First-principles data

crystal & space group & case & functional & remark & V/N [Å^3/atom] & experimental value \\
\hline
rhombohedral Li2O6SnTe & R3, #146 & - & SevenNet-l3i5 (machine-learned potential) & - & 10.8 & Li2O6SnTe (Pnn2): volume = 10.89 Å³/atom (diffraction) \\
tetragonal AuCdSb & P4/nmm, #129 & at 2 GPa & DFT (LDA) & - & 23.2 & - \\
CuGe2Zn3O6 & P4mm & at 1.5 GPa & rev-vdW-DF2 & - & 13.5 & - \\
orthorhombic KNa2S3 & Amm2, #38 & - & SevenNet-l3i5 (machine-learned potential) & - & 25.9 & - \\
GeSi13 & R3m & - & MACE-MPA-0 (machine-learned potential) & - & 20.6 & - \\
monoclinic Ca2FeO6Sb & P21/m, #11 & +3% biaxial strain in the (100) plane & DFT (PBE) & not the ground state & 12.5 & - \\
orthorhombic Si6Ta2Zr & C222, #21 & - & DFT (PBE) & - & 15.3 & - \\
Si2CGe & Cm & - & GFN1-xTB (tight binding) & - & 16.5 & - \\
orthorhombic OSn & Pmn21, #31 & -1.2% biaxial strain in the (010) plane & DFT (LDA) & - & 17.4 & unstrained OSn (P4/nmm): volume = 17.46 Å³/atom (diffraction) \\
WC-type MoN & - & - & AM05 & - & 9.9 & MoN (P63mc): volume = 10.01 Å³/atom (diffraction) \\
monoclinic C2TaTi & C2/m, #12 & - & DFT (PBEsol) & - & 10.5 & - \\
cubic AlCuPtRh & F-43m, #216 & at 3 GPa & DFT (PBE) & - & 14.1 & - \\
rhombohedral AlInO3 & R32, #155 & -0.8% biaxial strain in the (11-20) plane & DFT (PBEsol) & - & 10.5 & - \\
Sr2FeOsO6 & P4/mmm & P4/mmm order with 67% unlike pairs & PET-OMat-S (machine-learned potential) & - & 12.6 & - \\
Mg3CdZn2O6 & Pm & - & DFT (r2SCAN) & - & 12.5 & - \\
hexagonal BC2Nb & P63mc, #186 & - & DFT (PBEsol) & - & 10.0 & - \\